| compound | space group | method | volume [Å³ per atom] | expt. |
|---|---|---|---|---|
| HgAg2SiOSe3 | Cm | HSE06 hybrid DFT | 24 | - |
| BiScSr2O6 | P2_1/c | DFT (PBEsol) | 14 | - |
| In3Ni | P4_2/mnm | r2SCAN meta-GGA | 21 | - |
| high-pressure orthorhombic iron tetraphosphide | - | PET-OMat-S (machine-learned potential) | 14 | volume 14.13 Å³/atom (diffraction) |